Computed values

PbSb2O6 in P-31m | r2SCAN0 (remark: doubtful: the step to a band edge, which was taken from another method's bands, may not hold here) | calculated bandgap: 4.28 eV; vs lab value: band gap 3.54 eV (powder, UV-vis diffuse reflectance)
monoclinic LiAgCoF4 in #3 | r2SCAN | magnetic moment per atom: 0.21 μ_B/atom
fluorite-type Al2Cu | LDA | electronic density of states near the Fermi level (within about 0.2 eV): 0.273 states/eV per atom | average electron speed at the Fermi level: 11.66 10⁵ m/s
monoclinic Ru3IrO8 in #10, +4.5% shear deformation between [100] and [001] | GFN1-xTB (tight binding) | elastic strain energy: 7.200 meV per atom | shear component of the stress tensor: 4.928 GPa
orthorhombic Si2GeO6 in #21, -0.8% uniaxial deformation along [100] | HSE06@PBE | calculated bandgap: 6.40 eV
hexagonal rubidium magnesium fluoride in #194, biaxial ε_∥ = +2.4%, (0001) plane | PBE0@PBE | calculated bandgap: 9.77 eV
w-boron nitride in #186 | PBEsol | atomic volume: 5.9 Å3/atom; vs lab value: BN (F-43m): volume 5.91 Å³/atom (diffraction)
hexagonal Rh5B4 in #194, +2.4% biaxial (10-10) strain at constant perpendicular cell length | PBEsol (remark: doubtful) | electronic density of states near the Fermi level (within about 0.4 eV): 0.348 states/eV per atom
tetragonal Ca2Cu6P5 in #139, biaxial ε_∥ = -2%, (001) plane | AM05 | electronic density of states near the Fermi level (within about 0.4 eV): 0.223 states/eV per atom
monoclinic In3Al2GaSb3As3 in #8 | PET-MAD-S 1.6 (machine-learned potential) (remark: without LO-TO splitting) | highest-frequency Γ mode without LO–TO splitting: 307 cm-1
InGaSe2 in R3m, -0.8% biaxial strain in the (0001) plane | PBE+D3(BJ) (remark: without LO-TO splitting) | highest-frequency Γ mode without LO–TO splitting: 267 cm-1
B20 cobalt monosilicide in #198 | r2SCAN | atomic volume: 10.6 Å3/atom
orthorhombic BAlAs2 in #31 | HSE06@PBE | calculated bandgap: 1.17 eV
rhombohedral SnBi2P2I2 in #160, at p = 6 GPa | LDA | electronic density of states near the Fermi level (within about 0.2 eV): 0.462 states/eV per atom
CuBSi in P63/mmc | PBEsol | atomic volume: 11.6 Å3/atom
3C-silicon carbide, biaxial ε_∥ = -1%, (001) plane | SCAN | atomic volume: 10.2 Å3/atom; vs lab value: unstrained SiC (F-43m): volume 10.35 Å³/atom (diffraction)